DFT results

## argyrodite-type Ag7AsS6
PBE0 results
E_form: -0.17 eV/atom
experiment: formation enthalpy -201.9 kJ/mol (powder, 298 K, EMF with solid electrolyte)

## CsCl-type ScPd
revPBE+D3 results
E_form: -0.91 eV/atom
experiment: formation enthalpy -179 kJ/mol